{"formula": "Rb₂LaBiSe₄", "sg": "P2/m, no. 10", "case": "at 1 GPa", "xc": "GGA-PBEsol", "remark": "doubtful", "conduction-band effective mass [m0]": 0.32}
{"formula": "Pd₃Te₈", "sg": "R-3, no. 148", "case": "at 2 GPa", "xc": "r²SCAN", "(V − V_0)/V_0 [%]": -2.785}
{"formula": "HfSeTe", "sg": "C2", "xc": "HSE06+D3(BJ)", "remark": "doubtful: it includes the strain energy of another functional's geometry", "enthalpy of formation [eV per atom]": -1.02}
{"formula": "C₁₄H₁₀Cl₄FeO₂S₇", "sg": "P-1, no. 2", "case": "at 4 GPa", "xc": "rVV10", "remark": "doubtful: the cell isn't fully relaxed", "maximum spin magnetic moment on a single atom [μB]": 3.644}
{"formula": "Ge₄SF₆", "sg": "R3, no. 146", "xc": "rev-vdW-DF2", "atomic volume [Å3/atom]": 17.3}
{"formula": "HfZr₄Se₅Te₅", "sg": "P3m1, no. 156", "xc": "r2SCAN+rVV10", "enthalpy of formation [eV per atom]": -1.29}
{"formula": "K₂AcBiTe₄", "sg": "P2/m, no. 10", "xc": "PET-MAD-S 1.6 (machine-learned potential)", "bulk modulus K [GPa]": 25}
{"formula": "Fe₃Sn", "sg": "P6₃/mmc, no. 194", "case": "magnetic moments in a 120° arrangement", "xc": "AM05", "magnetization M [Bohr magnetons per atom]": 0.00, "expt.": "Fe3Sn (P63/mmc): net moment 1.7 μB/atom (at 2 K, by SQUID magnetometry, on a single crystal)"}